Simulation summary

DFT-LDA predicts that trigonal Y₅N₄(011̄2) in P3̄m1 has a work function of 2.83 eV.
DD-RSH-CAM with spin-orbit coupling predicts that LaAl3Br12 in P3121 has a calculated band gap of 6.73 eV.
r2SCAN meta-GGA predicts that trigonal Hf₂CuGa₃ in P3m1 has a density of 10.64 g/cm³, an energy above competing phases of 36 meV/atom, a cohesive energy of 4.64 eV/atom and a states at Fermi level of 0.29 per eV per atom.
r²SCAN+rVV10 gives orthorhombic CrTeBr in Pmmn a shear modulus of 20 GPa and a Young's modulus of 49 GPa.
r2SCAN meta-GGA predicts that Y4BTe3 in Cmmm has an energy of formation of -1.30 eV/atom.
r²SCAN+rVV10 predicts that VS2Br2 in P-1 has a density of 3.92 g/cm³, an energy above competing phases of 26 meV/atom and a cohesive energy of 3.63 eV/atom.
r²SCAN+rVV10 gives rhombohedral ordered Hg₀.₂Zn₀.₈S in R3m a density of 5.05 g/cm³, an energy above competing phases of 30 meV/atom and a cohesive energy of 3.08 eV/atom.
r²SCAN+rVV10 predicts that InGeTe in R-3m has a free path beyond which half of the heat is carried at 300 K by the Boltzmann equation in r2SCAN of 85.3 nm and a share of the heat-carrying phonons' scattering that is by four-phonon collisions at 300 K by the Boltzmann equation in r2SCAN of 17.2 %.
r2SCAN meta-GGA gives orthorhombic Na₂SnS₃(100) in Cmc2₁ an ionization energy of 5.34 eV.
In experiments on MgSiO3 (bridgmanite, Pnma), the shear modulus is 184.2 GPa. In experiments on MgSiO3 (phase not stated), the Young's modulus is 90 GPa (ceramic). r2SCAN meta-GGA gives high-pressure clinoenstatite (MgSiO₃) a shear modulus of 84 GPa and a Young's modulus of 205 GPa.
strained cells' stresses (r²SCAN) predicts that orthorhombic ordered Mg₀.₇₅Cd₀.₂₅S in Pmn2₁ (temperature: 900, bands: hse06, carriers: holes, doping: 19) has a longitudinal modulus, as AMSET was given it of 87 GPa.
r²SCAN+U predicts that trigonal BaCo₂(PO₄)₂ in P3̄ has a largest atomic moment of 2.50 μB, a magnetisation of 0.00 T and a lead of parallel spins over the best other order of -2 meV per magnetic atom.
AMSET without the carriers' screening of phonons (r²SCAN's bands fitted to HSE06's, with spin-orbit coupling) gives InS in P63/mmc a share of polar phonons in the pure crystal's scattering of electrons at 600 K of 96 %, a ratio of the best axis's peak power factor with electrons at 600 K by AMSET to the worst axis's at that doping of 1.2, a peak power factor with electrons at 600 K by AMSET along the best axis of 6.0 μW/(cm K²), a conductivity with 10¹⁹ electrons per cm³ at 600 K by AMSET of 141 S/cm and a mobility with 10¹⁹ electrons per cm³ at 600 K by AMSET of 88 cm²/(V s).
phonons at Γ and the response to a field (r²SCAN) gives AgScSe2 in P212121 a static permittivity, as AMSET was given it of 21.6 and a polar phonon's effective energy of 30 meV.
r2SCAN meta-GGA predicts that cubic Ba₂SnIrO₆ in Fm3̄m has a largest atomic moment of 0.44 μB, a magnetisation of 0.09 T, a size of the spin polarisation at Fermi level of 99 % and a lead of parallel spins over the best other order of 26 meV per magnetic atom.
Experiment gives Bi3SbO7 (P-1) a volume of 14.88 Å³/atom (diffraction). r2SCAN meta-GGA predicts that Bi3SbO7 in P-1 has a volume of 15.0 Å³/atom.
r²SCAN+rVV10 predicts that tetragonal Ti₂Cu₃ in P4/nmm has a width of the hyperbolic range of photon energy of 0.00 eV, a chroma C* of 7, a lightness L* of 78, a redness a* of -2, a yellowness b* of 6 and a least plasma energy over polarisations of 1.66 eV.
HSE06 hybrid DFT gives orthorhombic Ba₂BiInSe₅ in Cmc2₁ a least vertical distance from the electrons' band to the next, near its edge, in HSE06, up to 5 eV of 0.02 eV.
r2SCAN meta-GGA gives tetragonal AgCuHgSiSe₄ in I4̄ a net moment of 0.00 μB/atom.
the Bethe-Salpeter equation for an X-ray absorption spectrum (on r²SCAN's bands) gives tetragonal ErBi₂O₄I in P4/mmm a cross-section at the first peak of the O K edge by the Bethe-Salpeter equation of 2.21 Mb.
Boltzmann equation in r²SCAN predicts that monoclinic CuCdAlTe₃ in Cm has a share of the lattice thermal conductivity that is tunnelling between modes in r2SCAN at 300 K of 0.98 %, a ratio of the best direction's lattice thermal conductivity to the worst's at 300 K by the Boltzmann equation in r2SCAN of 1.28, a lattice thermal conductivity in its worst direction at 300 K by the Boltzmann equation in r2SCAN of 4.89 W/(m K), a mean width of the phonons, as a share of their frequency, in r2SCAN at 300 K of 1.5 % and a mean lattice thermal conductivity at 300 K by the Boltzmann equation in r2SCAN of 5.42 W/(m K).
GGA-PBEsol gives cubic MgNi₂Sb in Fm3̄m a net moment of 0.00 μB/atom.
Boltzmann equation in r²SCAN+U predicts that monoclinic MnZr₂O₆ in C2/m has a share of the lattice thermal conductivity that is tunnelling between modes at 300 K by the Boltzmann equation in r2SCAN+U of 3.19 % and a mean width of the phonons, as a share of their frequency, at 300 K by the Boltzmann equation in r2SCAN+U of 1.68 %.
r²SCAN, from the optical spectrum predicts that Ta4MoFe in P4/mmm has a plasma energy of the free electrons of 5.05 eV.
r²SCAN+rVV10 predicts that tetragonal Cd₃BeS₄ in I4̄2m has a lattice thermal conductivity in its best direction at 300 K by the Boltzmann equation in r2SCAN of 6.33 W/(m K).
r2SCAN meta-GGA predicts that hexagonal GdAgSn in P6₃mc has an energy of formation of -0.64 eV/atom.
r²SCAN+rVV10 gives orthorhombic La₅IrIn₂(201) in Pbam a work function of 3.21 eV.
AMSET (on r²SCAN's bands) gives orthorhombic AsPO₅ in P2₁2₁2₁ a mobility of electrons in the photodiode of 80.0 cm²/(V s) and a mobility of holes in the photodiode of 3.6 cm²/(V s).
a photodiode's simulation (drift-diffusion, with G0W0's gap, HSE06's carriers and r²SCAN+rVV10's spectrum) gives Ir2S3 in Pbcn (wavelength: 940, thickness: 600, diameter: 5, bias: 1.2, gap: G0W0, bands: hse06) (remark: for evenly absorbed light, since the calculation absorbs none) a photodiode bandwidth of 37.05 GHz and a saturation current density of 23280.1 A/cm².
strained cells' levels (r²SCAN, without spin-orbit coupling) predicts that wurtz-stannite Cu₂CdSiS₄ (temperature: 300, bands: hse06, carriers: holes, doping: 19) has a holes' deformation potential of 1.2 eV.
HSE06 hybrid DFT gives monoclinic HgGe(PO₄)₂ in C2/m a calculated least direct gap of 4.69 eV, a density of 4.95 g/cm³ and an energy above competing phases of -11 meV/atom.
r2SCAN meta-GGA gives tetragonal BaMg₂Sn₂ in P4/nmm a net moment of 0.00 μB/atom.